Computed values

## Zr3AlN (Cmcm), +1.6% biaxial strain in the (010) plane
r2SCAN+D3(BJ)-ATM results
density of electronic states g(E) within roughly 0.2 eV on either side of the Fermi level: 0.514 states/eV per atom

## Sc2NbSbO8 (Cmmm)
PBEsol results
remark: without LO-TO splitting
highest optical phonon frequency at Γ: 780 cm^-1

## HgInTeI (P3m1), (0001)-plane biaxial strain: +1.6%, cell clamped out of plane
r2SCAN+D3(BJ) results
calculated band gap: 0.93 eV

## K3SiTe3 (C2/m)
SevenNet-0 (machine-learned potential) results
V/N: 39.1 Å3/atom
lab value: volume = 37.13 Å³/atom (diffraction)